First-principles data

Crystal & Symmetry & System & Theory & Remark & Calculated energy band gap [eV] & observed \\
\hline
MgBeSn2P4 & I-4 & - & HSE06 & - & 1.90 & - \\
tin monotelluride & Pnma, no. 62 & - & HSE06 & - & 0.28 & SnTe (Fm-3m): band gap = 0.2 eV \\
Pb$_{4}$AgO$_{4}$Cl & P4/n, no. 85 & - & HSE06 & - & 3.02 & - \\
cadmium telluromolybdate & P-42$_{1}$m, no. 113 & - & r2SCAN+U+rVV10 & - & 3.49 & band gap = 3.59 eV (tetragonal) \\
BaWN3 & P21/c & - & an optimally tuned hybrid with spin-orbit coupling & - & 2.25 & - \\
CuIn3Sb2Te2 & Cm & - & HSE06 & - & 0.51 & - \\
Ba$_{2}$SiSe$_{4}$ & P2$_{1}$/m, no. 11 & - & HSE06 & - & 3.29 & - \\
Sn$_{2}$Ga$_{2}$O$_{7}$ & C2/c, no. 15 & - & HSE06 & - & 3.34 & - \\
InBaSb & Pnma, no. 62 & - & r2SCAN+rVV10 & - & 0.00 & - \\
Al$_{4}$Sc$_{2}$Ba$_{6}$O$_{15}$ & Cc, no. 9 & - & DD-RSH-CAM with spin-orbit coupling & - & 6.74 & - \\
tungsten diarsenide & C2/m, no. 12 & - & r²SCAN & - & 0.00 & - \\
orthorhombic germanium monosulfide & Pnma, no. 62 & non-spin-polarized & r2SCAN+rVV10 & - & 1.29 & GeS (Pnma): band gap = 1.6 eV \\
terbium tantalate & I4$_{1}$/a, no. 88 & - & HSE06 & 4f levels left out & 6.12 & TbTaO4 (C2/c): band gap = 4.0 eV (optical transmittance) \\
Re$_{3}$Se$_{4}$Br & P2$_{1}$/c, no. 14 & - & HSE06 & - & 2.14 & - \\
In$_{3}$Bi$_{2}$S$_{7}$ & Cmc2$_{1}$, no. 36 & - & HSE06 & - & 0.00 & - \\
CuGa$_{3}$N$_{20}$O$_{56}$ & C2, no. 5 & - & r2SCAN+rVV10 & - & 1.03 & - \\
Ho$_{2}$VO$_{8}$P & I-4m2, no. 119 & - & DD-r2SCANH & 4f levels left out & 6.01 & - \\
In$_{4}$GeS$_{4}$ & Pa-3, no. 205 & - & HSEsol & - & 2.07 & - \\
TiNbB4 & P6/mmm & - & r2SCAN+rVV10 & - & 0.00 & - \\
Sm$_{2}$C$_{2}$Te & C2/m, no. 12 & - & HSE06 & 4f levels left out & 0.00 & - \\
HeZr$_{3}$Ni$_{6}$Si$_{6}$ & P-1, no. 2 & non-spin-polarized & r²SCAN & - & 0.00 & - \\
inverse spinel zinc orthostannate & Imma, no. 74 & start: r²SCAN & GW (G0W0 from r2SCAN) & - & 3.26 & - \\
Ti$_{7}$InO$_{16}$ & Immm, no. 71 & - & r2SCANh & - & 0.00 & - \\
barium tellurate & P2$_{1}$/c, no. 14 & - & HSE06 & - & 4.23 & - \\
Ga$_{3}$LaCaO$_{7}$ & Cmm2, no. 35 & - & HSE06 & - & 5.02 & - \\
Bi$_{16}$O$_{40}$CS$_{7}$ & P1, no. 1 & - & HSE06 & - & 3.63 & - \\
WSn$_{3}$Ti$_{16}$O$_{40}$ & P1, no. 1 & - & HSE06 & - & 0.00 & - \\
melilite-type ZnSr$_{2}$Ge$_{2}$O$_{7}$ & - & - & HSE06 & - & 5.03 & band gap = 4.31 eV (powder, 295 K, diffuse reflectance) \\
digallium pentatelluride & I4/m, no. 87 & - & HSE06 & - & 1.64 & Ga2Te5 (I4/m): smallest direct gap = 1.36 eV (film, optical absorption corrected for scattering) \\
Sr$_{2}$GeS$_{4}$ & Ama2, no. 40 & - & HSE06 & - & 3.77 & - \\
Ga$_{7}$InAg$_{8}$O$_{16}$ & R-3m, no. 166 & - & HSE06 & - & 1.90 & - \\
PtRu$_{2}$Ta & P4/mmm, no. 123 & - & r²SCAN & - & 0.00 & - \\